Computed values

When rhombohedral H₃SBr (R3m) is calculated with rev-vdW-DF2, the atomic volume is 15.2 Å3/atom.
We ran PET-OMat-S (machine-learned potential) on WPdPt (Cmcm) and found that its atomic volume is 15.3 Å3/atom.
When tetragonal InYO₂S (P4mm) is calculated with DFT (PBEsol), the atomic volume is 17.4 Å3/atom.
We ran rVV10 on monoclinic SrGe₂Br₅Cl (Cm) and found that its atomic volume is 31.6 Å3/atom.
We ran r2SCAN meta-GGA on tetragonal Zr₃SiO₈ (I-42m) and found that its atomic volume is 10.7 Å3/atom.
We ran PET-MAD-S 1.6 (machine-learned potential) on tetragonal Rh₂RuCuHf₈ (I4/mmm) and found that its atomic volume is 18.6 Å3/atom.
We ran vdW-DF3-opt2 on orthorhombic CoIrRuNb (Pmmm) and found that its atomic volume is 13.8 Å3/atom.
When tetragonal SnScTe (P4/nmm) ((001) plane strained biaxially by +1%) is calculated with TM, the atomic volume is 24.7 Å3/atom.
When monoclinic ZrAg₂RbKTe₄ (P2) is calculated with r2SCAN meta-GGA, the atomic volume is 35.0 Å3/atom.
When SrCaLi2HfSe5 (Cm) is calculated with MACE-MPA-0+D3(BJ) (machine-learned potential), the atomic volume is 22.6 Å3/atom.
We ran HSE06 hybrid DFT on monoclinic PbRb₂I₄ (C2/m) and found that its atomic volume is 47.5 Å3/atom.
When tetragonal GaZn₂AgS₄ (I-42m) is calculated with DFT (PBEsol), the atomic volume is 20.1 Å3/atom.
We ran PET-OMat-S (machine-learned potential) on half-Heusler PtMgSb (F-43m) ((110) plane strained biaxially by -0.5%) and found that its atomic volume is 21.3 Å3/atom.
When hexagonal Sc₂N (P6₃mc) ((11-20) plane strained biaxially by +1.2%) is calculated with r2SCAN+D3(BJ)-ATM, the atomic volume is 16.2 Å3/atom.
When kesterite-type ZnCu₂GeTe₄ ((001) plane strained biaxially by -1.5%) is calculated with revM06, the atomic volume is 27.3 Å3/atom.
When tetragonal AlFeMnMo (P4mm) ((100) plane strained biaxially by +3.6%) is calculated with DFT (PBEsol), the atomic volume is 12.8 Å3/atom.
We ran MACE-MPA-0 (machine-learned potential) on SnGeSSe (R3m) (at 1 GPa) and found that its atomic volume is 23.5 Å3/atom.
We ran MACE-MPA-0 (machine-learned potential) on rhombohedral EuOF (europium oxyfluoride) (R-3m) and found that its atomic volume is 14.6 Å3/atom.
We ran MACE-MPA-0 (machine-learned potential) on orthorhombic Al₆Cu₂YLa (Amm2) and found that its atomic volume is 19.0 Å3/atom.
We ran HSE12s on Pt6CdAg3 (Pm) and found that its atomic volume is 16.0 Å3/atom.
We ran DFT (PBEsol) on HfAg2 (P6/mmm) and found that its atomic volume is 17.8 Å3/atom.
When FePtNi10 (C2/m) (-2.4% uniaxial strain along [010]) is calculated with SevenNet-0 (machine-learned potential), the atomic volume is 11.2 Å3/atom.
When hexagonal Pt₅W (P-62m) ([1-100] axis strained uniaxially by +1%) is calculated with DFT (PBEsol), the atomic volume is 15.1 Å3/atom.
We ran GFN1-xTB (tight binding) on In2AlP3 (P3m1) and found that its atomic volume is 24.6 Å3/atom.
We ran PET-OMat-S (machine-learned potential) on Cs2Ac2SeS3 (Pm) and found that its atomic volume is 36.4 Å3/atom.
We ran DFT-LDA on orthorhombic Hg₂Cd₂MgS₅ (Imm2) and found that its atomic volume is 24.1 Å3/atom.
When indium antimonide-I is calculated with LAK, the atomic volume is 37.6 Å3/atom. When InSb (F-43m) is measured, the volume is 34.12 Å³/atom (diffraction).
When tetragonal NiFeZr₄ (P4/mmm) is calculated with PET-OMat-S (machine-learned potential), the atomic volume is 18.4 Å3/atom.
When hexagonal Ag₃Zr (P6₃/mmc) is calculated with HSE06 hybrid DFT, the atomic volume is 18.9 Å3/atom.
We ran r2SCAN+rVV10 on trigonal ZnSbP (P3m1) and found that its atomic volume is 19.8 Å3/atom.
When tetragonal SnC (tin carbide) (P4₂/mnm) is calculated with DFT (PBEsol), the atomic volume is 16.7 Å3/atom.
We ran r2SCAN meta-GGA on orthorhombic HgMg₂O₃ (Cmcm) and found that its atomic volume is 11.4 Å3/atom.